Calculated properties

1. CoCu4S7Sn2 (C2, No. 5): ωB97X (remark: not the ground state) highest spin moment of any atom 2.554 μ_B
2. Au2InPu2 (P4/mbm, No. 127): HSE06 (remark: not the ground state) density of states within about 0.2 eV of the Fermi energy 0.485 states/eV per atom, near-EF spin polarization 7.01 %, highest spin moment of any atom 4.873 μ_B
3. AuPRu (F-43m, No. 216): r2SCAN bulk modulus 196 GPa
4. MgZn3O4 (Pmc21): HSE06 calculated band-gap energy 3.02 eV; vs measured: Mg0.25Zn0.75O (alloy, wurtzite, P63mc): band gap = 3.8 eV (film, 300 K, optical absorption)